SiGe (R3m) by HSE06 hybrid DFT -> theoretical VBM–CBM gap 0.99 eV; vs observed: Si0.5Ge0.5 (alloy, amorphous): optical gap = 1.45 eV (film, hydrogenated a-Si,Ge:H, about 50 at.% Ge, glow discharge, Tauc plot)
ordered Ta0.5Nb0.5S2 (#187), under biaxial strain of +1.6% in the (0001) plane by rev-vdW-DF2 -> theoretical VBM–CBM gap 0.00 eV
BiZnInS4 (#82), at p = 0.5 GPa by r2SCAN meta-GGA -> mean atomic volume 26.0 Å^3/atom
Ag2Au5 (#166), (0001) biaxial strain, ε∥ = +1.5%, ε⊥ = 0 by DFT (PBE) -> D(E) averaged from about 0.2 eV below to about 0.2 eV above EF 0.293 states/eV per atom, elastic strain energy 6.857 meV atom⁻¹, mean in-plane normal stress in the tension-positive convention 3.918 GPa
ordered InSe0.5S0.5 (#164) by MACE-MPA-0+D3(BJ) (machine-learned potential) -> elastic stiffness coefficient c44 9.61 GPa, ν_VRH 0.286
Pt4EuB (#191) by PBE+U -> magnetic moment 1.16 Bohr magnetons per atom
InGa3O6 (Cm), +4.5% biaxial strain in the (001) plane by PBE+D3(BJ) (remark: doubtful) -> mh* (harmonic average over directions) 1.430 mₑ
ordered Cd0.75Zn0.25S0.75Se0.25 (#160) by Stillinger-Weber (force field) -> mean atomic volume 24.3 Å^3/atom
Ga2SbBr (#187), constrained to the Ga2SbCl lattice by DFT-LDA -> D(E) averaged from about 0.2 eV below to about 0.2 eV above EF 0.239 states/eV per atom
GaSc2N3 (#71), +3.6% uniaxial deformation along [100] by DFT (PBEsol) -> theoretical VBM–CBM gap 0.71 eV
AlBN2 (#115), under biaxial strain of -1.2% in the (001) plane by r2SCAN meta-GGA -> elastic strain energy 4.076 meV atom⁻¹, mean in-plane normal stress in the tension-positive convention -6.467 GPa
VNb2TaO8 (Cmm2), -0.5% biaxial strain in the (001) plane by r2SCAN meta-GGA -> theoretical VBM–CBM gap 0.00 eV
NiSc3BC3 (#8) by DFT-LDA -> D(E) averaged from about 0.2 eV below to about 0.2 eV above EF 0.397 states/eV per atom
ordered Ga0.5Al0.5N (#156), -0.75% uniaxial deformation along [0001] by PET-OMat-S (machine-learned potential) -> elastic strain energy 0.709 meV atom⁻¹, tension-positive uniaxial stress -2.611 GPa
TiMgO3 (#221) by rigid-ion Morse (force field) -> VRH shear modulus G 103.0 GPa, E_Hill 257.7 GPa, elastic stiffness coefficient c11 295.1 GPa, elastic stiffness coefficient c12 111.1 GPa, elastic stiffness coefficient c44 111.1 GPa, ν_VRH 0.251
Ni2CoFe3 (#123), under biaxial strain of +1% in the (001) plane by DFT (PBE) -> length of lattice vector a 2.542 Å, cell parameter along the c axis 10.57 Å, volumetric mass density 8.354 g cm⁻³, mean nearest-neighbour distance 2.515 Å, shortest Ni–neighbor distance in the first coordination shell 2.520 Å, d_max from Ni to its first coordination shell 2.542 Å
Al3Y2BN6 (#8) by optB86b-vdW -> theoretical Eg^dir 2.327 eV
ZnTe (F-43m), -1% biaxial strain in the (110) plane by PBEsol+D3(BJ) -> mean atomic volume 26.4 Å^3/atom; vs observed: unstrained ZnTe (F-43m): volume = 28.08 Å³/atom (diffraction)
GaCuNiCo (#216) by MACE-MPA-0 (machine-learned potential) -> elastic stiffness coefficient c11 155.7 GPa, elastic stiffness coefficient c12 161.6 GPa, elastic stiffness coefficient c44 108.6 GPa
NbTi4N5 (#166) by DFT (PBE) -> D(E) averaged from about 0.2 eV below to about 0.2 eV above EF 0.381 states/eV per atom
MoNbTa2C2 (#156) by WC -> D(E) averaged from about 0.2 eV below to about 0.2 eV above EF 0.347 states/eV per atom
ZrHfGe2Si2 (C2), -2.25% uniaxial strain along [001], other dimensions held by DFT (PBEsol) -> theoretical VBM–CBM gap 0.00 eV
SnTi2O6 (#5), under biaxial strain of +2% in the (001) plane by RPBE -> theoretical VBM–CBM gap 3.72 eV
ZnHg2Te3 (#5) by r2SCAN meta-GGA -> mean atomic volume 30.9 Å^3/atom
SnSi3 (P3m1), +1.2% uniaxial strain along [1-100] by DFT-LDA -> elastic strain energy 1.227 meV atom⁻¹, tension-positive uniaxial stress 1.550 GPa
SrSi2 (R-3m), on the lattice of CaSi2 by DFT (PBEsol) -> theoretical VBM–CBM gap 0.00 eV; vs observed: unstrained SrSi2 (P4332): band gap = 0.04 eV (polycrystal, electrical transport)
SnGaS2 (#166), at p = 7.5 GPa by DFT (PBE) -> D(E) averaged from about 0.2 eV below to about 0.2 eV above EF 0.377 states/eV per atom, average band velocity magnitude at EF 6.566 10⁵ m/s
ordered Zr0.5Ti0.5N (#123), -1% uniaxial deformation along [001] by MACE-MPA-0 (machine-learned potential) -> elastic strain energy 1.493 meV atom⁻¹, tension-positive uniaxial stress -4.373 GPa
SiO2 (#46) by DFT (PBE) (remark: doubtful: it includes the strain energy of another functional's geometry) -> formation energy per atom -2.79 eV per atom; vs observed: SiO2 (cristobalite): formation enthalpy = -909.5 kJ/mol (298 K, marked uncertain)
1T-HfSe2 (P-3m1), at 2 GPa by HSE06 hybrid DFT (remark: doubtful: the step to a band edge, which was taken from another method's bands, may not hold here) -> theoretical Eg^dir 1.970 eV; vs observed: HfSe2 (1T, P-3m1) at ambient pressure: smallest direct gap = 2.02 eV (reflectivity)
NbInSr2O6 (#225) by DFT (PBEsol) -> mean atomic volume 13.5 Å^3/atom; vs observed: NbInSr2O6 (P21/c): volume = 13.36 Å³/atom (diffraction)
sphalerite (ZnS), under biaxial strain of +0.5% in the (111) plane by Stillinger-Weber (force field) -> elastic strain energy 0.295 meV atom⁻¹, mean in-plane normal stress in the tension-positive convention 0.472 GPa